Computed values

[LDA+SOC] RuSn2 intermetallic (I4/mcm): volume per atom = 18.9 Å³ per atom; vs experiment: volume = 19.37 Å³/atom (diffraction)
[HSE06] PtTa2S4Se2, Br substituting for Se in a sheet, 1 in 10: near-Fermi-level density of states (DOS, window half-width ≈ 0.4 eV) = 0.081 states/eV per atom
[rev-vdW-DF2] NbSn2ReSe8 (Cm): near-Fermi-level density of states (DOS, window half-width ≈ 0.4 eV) = 0.501 states/eV per atom
[HSE06] tetragonal Zn3P2, Te_Zn (site 2 of 3), 1 out of 24: calculated largest energy gap near the Fermi level = 0.914 eV, calculated HOMO-LUMO gap = 0.914 eV; vs experiment: undoped Zn3P2 (P42/nmc): band gap = 1.5 eV (300 K, direct)
[mBEEF] Sr2Cu (I4/mmm), (100) surface, 9.5 Å film (remark: doubtful: it includes the strain energy of another functional's geometry): surface energy = 0.59 J m-2
[GW (G0W0 from r²SCAN)] chalcopyrite ZnSnP2 (I-42d): calculated largest energy gap near the Fermi level = 1.497 eV, calculated HOMO-LUMO gap = 1.497 eV; vs experiment: band gap = 1.45 eV (chalcopyrite)
[r²SCAN+D4] magnesium telluride (MgTe) (R-3m), nanosheet, layer count 2: ionisation energy = 6.04 eV
[r2SCAN] iridium boride (IrB), (11-20) thin film, thickness of about 14 Å, with substitution of the outermost Ir by Rh: near-Fermi-level density of states (DOS, window half-width ≈ 0.2 eV) = 0.450 states/eV per atom
[PBEsol] Ba3SiI2 (Fddd): formation energy per atom = -1.25 eV/atom
[WC] Ru7Rh2Pt intermetallic (P-6m2), Ag_Ru (site 3 of 4), doped with 14.3% silver: near-Fermi-level density of states (DOS, window half-width ≈ 0.4 eV) = 1.033 states/eV per atom
[HSE06] WCr3 intermetallic (Fm-3m), (110) surface plane, 4.1 Å slab: near-Fermi-level density of states (DOS, window half-width ≈ 0.2 eV) = 0.748 states/eV per atom
[optB88-vdW] LiNbWO6 (P-421m), (100) surface, 9.4 Å film: ionisation energy = 7.76 eV
[r2SCAN] β-ZrSi (Cmcm), Mn substituting for Si, 1 in 12: near-Fermi-level density of states (DOS, window half-width ≈ 0.4 eV) = 0.396 states/eV per atom, spin polarisation in the vicinity of the Fermi level = 0.87 %, total magnetization of the cell = 3.724 μ_B, highest spin moment of any atom = 3.463 μ_B
[r2SCAN] Zn3Al3Ga2 intermetallic (R-3m): polycrystalline shear wave velocity = 1.868 km s⁻¹, elastic-constant Debye temperature TD = 250.4 K
[HSE06] vanadium gallium oxide (VGaO2), (11-20) thin film, approximately 8 Å thick, indexed in the unit cell of the ordered structure: workfunction = 3.82 eV
[HSE06] WCo5 intermetallic (P-62m), (10-10) surface plane, 3.8 Å slab (remark: doubtful: the cells may be in different spin or electronic states, so their differences needn't come from the stated change): near-Fermi-level density of states (DOS, window half-width ≈ 0.2 eV) = 0.189 states/eV per atom, spin polarisation in the vicinity of the Fermi level = -17.03 %, highest spin moment of any atom = 2.285 μ_B
[r2SCAN] Ti2VSi2Ge (Cmmm): length of lattice vector a = 3.551 angstrom, unit-cell edge length b = 4.313 angstrom, c-axis lattice parameter = 11.20 angstrom, density ρ = 5.333 g/cm³, nearest-neighbor distance averaged over all atoms = 2.548 angstrom, separation of the closest pair of atoms = 2.494 angstrom
[HSE06] barium aluminum sulfide (BaAl2S4) (I422): length of lattice vector a = 7.821 angstrom, c-axis lattice parameter = 5.900 angstrom, density ρ = 2.941 g/cm³, nearest-neighbor distance averaged over all atoms = 2.408 angstrom, separation of the closest pair of atoms = 2.259 angstrom
[r2SCAN] Sn5S6 (C2/m), (010) surface, 16.9 Å film: nearest-neighbor distance averaged over all atoms = 2.596 angstrom, slab thickness between the outermost nuclei = 15.15 angstrom, separation of the closest pair of atoms = 2.443 angstrom
[r2SCAN] RbGaH (C2/m) (remark: doubtful): nearest-neighbor distance averaged over all atoms = 2.078 angstrom
[BEEF-vdW] manganese tin sulfide (Mn2SnS6) (C2/m), Mn_i^{0}, simulation box of 27 atoms: total magnetization of the cell = 21 μ_B, highest spin moment of any atom = 4.068 μ_B
[r²SCAN+D3(BJ)-ATM] Y3GaS6 (Cmc21), Sn substituting for Ga, 1 in 4: total magnetization of the cell = 1 μ_B, highest spin moment of any atom = 0.212 μ_B
[r2SCAN] magnesium cadmium oxide (MgCd4O5), (001) thin film, thickness of about 9 Å, with substitution of the outermost Cd by Ca: calculated energy band gap = 2.11 eV
[LDA] CrIr2Rh intermetallic (I-4m2), (100) surface plane, 7.5 Å slab: magnetic moment per atom = 0.43 Bohr magnetons per atom
[PBEsol] zirconium tantalum nitride (Zr3TaN4) (R-3m), Zr_Ta^{0}, simulation box of 32 atoms: near-Fermi-level density of states (DOS, window half-width ≈ 0.4 eV) = 0.332 states/eV per atom
[MACE-MPA-0 (machine-learned potential)] manganese molybdenum phosphide (MnMoP2) (P6_3/mmc) (remark: without LO-TO splitting): highest-frequency Γ mode without LO–TO splitting = 292 cm^-1
[HSE06] Mg2HgS3 (Fdd2), (010) surface, 6.1 Å film: ionisation energy = 6.68 eV
[vdW-DF] AgAl intermetallic (P4/mmm), (100) surface plane, 12.8 Å slab: workfunction = 3.99 eV
[r²SCAN+rVV10] Sb2CrS6 (C2/m): average interlayer spacing = 5.857 angstrom
[r2SCAN] Mo2GeSi3 (P4mm): length of lattice vector a = 3.232 angstrom, c-axis lattice parameter = 7.922 angstrom, density ρ = 6.998 g/cm³, nearest-neighbor distance averaged over all atoms = 2.594 angstrom, separation of the closest pair of atoms = 2.561 angstrom
[PBEsol] Co2Ag intermetallic (P-3m1): near-Fermi-level density of states (DOS, window half-width ≈ 0.2 eV) = 0.771 states/eV per atom, spin polarisation in the vicinity of the Fermi level = -58.50 %, shear modulus (VRH average) = 57.64 GPa, Young's modulus E in the Hill approximation = 155.9 GPa, elastic constant C11 = 293.2 GPa, elastic constant C12 = 165.8 GPa
[r2SCAN] indium bismuth telluride (In3BiTe4) (Pmmn), Zn_In (site 2 of 2), 1 out of 12: energy of substitution = 0.40 eV